Calculated properties

GeSb2Se4, sheet, two layers, parallel, Se over a deeper Se
functional: rSCAN
theoretical band-gap energy: 0.00 eV

rock-salt AgCl
functional: r2SCAN+D3(BJ)
CBM effective mass: 0.28 m_e
experiment: electron mass = 0.302 m_e